DFT results

vdW-DF3-opt2 predicts that CsCl-type PdLi (Pm-3m) has a volume of 13.0 Å³ per atom. Experimentally, it has a volume of 13.19 Å³/atom (diffraction). DFT-LDA predicts that CuAgCoBr4 (I-4) (+1.5% [110] uniaxial strain) has a calculated band gap of 0.40 eV.